Computed values

We ran DFT-HSE06 on Y3Si2C2 (space group No. 139) and found that its atomic volume is 17.8 A^3/atom. Experiment gives C26H17F2NO4 (P-1) at ambient pressure a volume of 10.11 Å³/atom (173 K, diffraction). When C26H17F2NO4 (space group P-1) (at 6 GPa) is calculated with r2SCAN+D3(BJ), the atomic volume is 7.8 A^3/atom. When Sn2Ni3CoY4 (space group No. 8) is calculated with DFT-r2SCAN, the atomic volume is 20.1 A^3/atom. We ran rev-vdW-DF2 on Ti2Nb3Se7Te3 (space group No. 156) and found that its atomic volume is 23.1 A^3/atom. We ran DFT-HSE06 on Sc3Y3AsTe5 (space group No. 8) and found that its atomic volume is 26.5 A^3/atom. We ran DFT-HSE06 on CaNiSi2 (space group P63/mmc) (-1% uniaxial strain along [0001]) and found that its atomic volume is 17.2 A^3/atom. When Zn2Pd2AgAu2 (space group No. 12) is calculated with DFT-PBEsol, the atomic volume is 15.2 A^3/atom. When In3AlSb4 (space group P2/m) is calculated with PET-OMat-S (machine-learned potential), the atomic volume is 27.9 A^3/atom. When ScAl2Ga6 (space group P6/mmm) is calculated with DFT-PBEsol, the atomic volume is 17.2 A^3/atom. When C4O2Se4 (space group P21/c) (at 6 GPa) is calculated with rVV10, the atomic volume is 15.3 A^3/atom. We ran DFT-HSE06 on Zn2Hg2CdSe5 (space group No. 160) and found that its atomic volume is 26.8 A^3/atom. When Hg2ZnO3 (space group Cmc21) is calculated with DFT-r2SCAN, the atomic volume is 15.5 A^3/atom. We ran PET-OMat-S (machine-learned potential) on FeZrF6 (space group P4/mmm) (P4/mmm order with 67% unlike pairs) and found that its atomic volume is 17.8 A^3/atom. We ran r2SCAN+rVV10 on Cr3V3Ge2 (space group No. 155) and found that its atomic volume is 12.3 A^3/atom. When tetragonal AuCsBr3 perovskite (space group No. 139) ((001) biaxial strain, ε = -1.6%) is calculated with revTPSS, the atomic volume is 34.1 A^3/atom. When RhC6N6H3 (space group No. 162) ((0001) biaxial strain, ε = -1.2%) is calculated with rVV10, the atomic volume is 13.5 A^3/atom. When CuHg6 (space group No. 166) is calculated with PET-MAD-S 1.6 (machine-learned potential), the atomic volume is 23.1 A^3/atom. When Ti2PbBaO6 (space group No. 38) (at 10 GPa) is calculated with PET-MAD-S 1.6 (machine-learned potential), the atomic volume is 11.9 A^3/atom. When RbBrCl2 (space group No. 166) ((0001) biaxial strain, ε = +2%) is calculated with DFT-PBEsol, the atomic volume is 30.4 A^3/atom. We ran HSE06+D3 on CIN (space group No. 59) (at 1.5 GPa) and found that its atomic volume is 23.9 A^3/atom. Experimentally, unstrained Bi2Se3 (R-3m) has a volume of 28.38 Å³/atom (diffraction). When rhombohedral Bi2Se3 (space group R-3m) (+1% uniaxial strain along [11-20]) is calculated with HSE06+D3, the atomic volume is 29.2 A^3/atom. Experiment gives unstrained Ag3AsO4 (P-43n) a volume of 14.31 Å³/atom (diffraction). We ran PET-MAD-S 1.6 (machine-learned potential) on Ag3AsO4 (space group No. 218) ((001) biaxial strain, ε = -1%) and found that its atomic volume is 14.4 A^3/atom. When SrBa2O3 (space group No. 12) (ordered variant in C2) is calculated with rigid-ion Morse (force field), the atomic volume is 19.5 A^3/atom. We ran rev-vdW-DF2 on Sr3Bi2Se6 (space group R-3m) and found that its atomic volume is 29.8 A^3/atom. We ran DFT-PBEsol on Pb2IrCa (space group No. 63) ((001) biaxial strain, ε = -1%) and found that its atomic volume is 23.6 A^3/atom. When V5MgO12 (space group No. 5) (-2% axial strain in the [100] direction) is calculated with DFT-r2SCAN, the atomic volume is 13.2 A^3/atom. We ran DFT-r2SCAN on HfCaN2 (space group No. 74) (ordered variant in P-1) and found that its atomic volume is 12.8 A^3/atom. When InGaN2 (space group No. 164) is calculated with HSE06+D3, the atomic volume is 12.9 A^3/atom. We ran DFT-PBEsol on CsGeBr3 (space group P4/mmm) and found that its atomic volume is 33.0 A^3/atom. Measurements on Br (Cmce) find a volume of 33.99 Å³/atom (250 K, diffraction). We ran PBEsol+D3(BJ) on Br (space group No. 139) and found that its atomic volume is 26.4 A^3/atom. We ran DFT (LDA) on CoUP2 (space group No. 129) (+2% axial strain in the [001] direction) (remark: doubtful) and found that its atomic volume is 14.8 A^3/atom. We ran DFT-r2SCAN on zinc-blende BeS (space group F-43m) (+0.75% biaxial strain in the (111) plane) and found that its atomic volume is 14.6 A^3/atom.